{"compound": "antifluorite Mg2Si", "system": "under 3 GPa", "method": "SG4", "remark": "without LO-TO splitting", "highest optical phonon frequency at Γ [cm-1]": 311, "lab value": "Mg2Si (Fm-3m) at ambient pressure: highest zone-centre phonon = 266.9 cm⁻¹ (300 K, infrared-active TO mode)"}
{"compound": "ordered Al0.5In0.5P0.25As0.25Sb0.5", "space_group": "Cm", "system": "-1% uniaxial deformation along [100]", "method": "DFT (r2SCAN)", "calculated direct band gap [eV]": 0.188}
{"compound": "CdSiTeO6", "space_group": "P312", "method": "SevenNet-l3i5 (machine-learned potential)", "cell volume per atom [Å3/atom]": 12}
{"compound": "ordered Y3Al0.5Ga0.5C", "space_group": "Fm-3m", "method": "MACE-MPA-0 (machine-learned potential)", "compression modulus [GPa]": 83}
{"compound": "Ba6Ca3MgSr2", "space_group": "Imm2", "system": "+0.75% uniaxial deformation along [100]", "method": "DFT (PBEsol)", "strain energy [meV/atom]": 0.068, "uniaxial stress (tension positive) [GPa]": 0.084}
{"compound": "Ba2CaS3", "space_group": "P-3m1", "method": "PBEsol on HSE06 bands + SOC", "μn (directional avg., T = 300 K) [cm² V⁻¹ s⁻¹]": 44.54, "300 K electron mobility parallel to the basal plane [cm² V⁻¹ s⁻¹]": 45.06, "300 K electron mobility along the crystallographic c-axis [cm² V⁻¹ s⁻¹]": 43.49}
{"compound": "Au2InNi", "space_group": "P4/mmm", "method": "vdW-DF2", "remark": "doubtful: it relaxed to a cell whose proportions differ from the given one's by over 8%", "density of states N(E) averaged over approximately EF ± 0.2 eV [states/eV per atom]": 0.733, "Fermi velocity averaged over the Fermi surface [10⁵ m/s]": 4.475}
{"compound": "Zr3NbC2N2", "space_group": "P-6m2", "method": "DFT-LDA", "cell volume per atom [Å3/atom]": 12}
{"compound": "ordered SnS0.25Se0.25Te0.5", "space_group": "R-3m", "system": "under 1.5 GPa", "method": "DFT (r2SCAN)", "remark": "without LO-TO splitting", "highest optical phonon frequency at Γ [cm-1]": 195}
{"compound": "CsRbS4SnTh", "space_group": "P2/m", "method": "DFT (PBEsol)", "remark": "doubtful", "hole effective mass (harmonic mean over directions) [m0]": 0.541}
{"compound": "Co3Fe4Ni", "space_group": "Im-3m", "method": "HSEsol", "remark": "without LO-TO splitting", "highest optical phonon frequency at Γ [cm-1]": 312}
{"compound": "RuTi2Zn", "space_group": "P4/mmm", "system": "+2% strain along [001], no Poisson relaxation", "method": "hybrid DFT (HSE06)", "remark": "without LO-TO splitting", "highest optical phonon frequency at Γ [cm-1]": 307}
{"compound": "CaP2Si", "space_group": "I-42d", "method": "DFT-LDA", "ε∞ (isotropic average)": 10.09, "direction-averaged n(0)": 3.177}
{"compound": "BeCd3N2O", "space_group": "P4/mmm", "method": "SCAN", "calculated energy gap [eV]": 0.0}
{"compound": "NiSnF6", "space_group": "R-3", "method": "DFT (r2SCAN)", "cell volume per atom [Å3/atom]": 13, "lab value": "volume = 13.18 Å³/atom (diffraction)"}
{"compound": "Zr6PtSb2", "space_group": "P-62m", "system": "+3.6% biaxial strain in the (11-20) plane", "method": "SevenNet-l3i5 (machine-learned potential)", "strain energy [meV/atom]": 18.39, "mean in-plane stress (negative in compression) [GPa]": 3.567}
{"compound": "Al2GeO5", "space_group": "Cmcm", "method": "DFT (r2SCAN)", "cell volume per atom [Å3/atom]": 10}
{"compound": "ordered Cd0.25Zn0.75Se0.25S0.75", "space_group": "Amm2", "method": "hybrid DFT (HSE06)", "density [g cm⁻³]": 4.548, "avg. NN distance rNN [Å]": 2.403, "lattice constant a [Å]": 3.946, "lattice constant b [Å]": 7.964, "lattice constant c [Å]": 11.24, "S–neighbour distance averaged over the 4 closest atoms [Å]": 2.411}
{"compound": "AuIn8Ni3", "space_group": "Pm-3m", "method": "vdW-DF-cx", "cell volume per atom [Å3/atom]": 21}
{"compound": "Cu2MgSc", "space_group": "Immm", "method": "hybrid DFT (HSE06)", "cell volume per atom [Å3/atom]": 16}
{"compound": "CsRbO2Cl", "space_group": "Cm", "method": "DFT (PBEsol)", "density of states N(E) averaged over approximately EF ± 0.2 eV [states/eV per atom]": 1.819}
{"compound": "Bi2O2Te", "space_group": "I4/mmm", "method": "WC", "density of states N(E) averaged over approximately EF ± 0.4 eV [states/eV per atom]": 0.072}
{"compound": "Rb2SeO2F4", "space_group": "I4/mmm", "method": "MS-PBEl", "E_f [eV/atom]": -1.8}
{"compound": "zinc-blende BP", "space_group": "F-43m", "system": "-3.6% uniaxial deformation along [001]", "method": "GFN1-xTB (tight binding)", "strain energy [meV/atom]": 12.68, "uniaxial stress (tension positive) [GPa]": -9.264}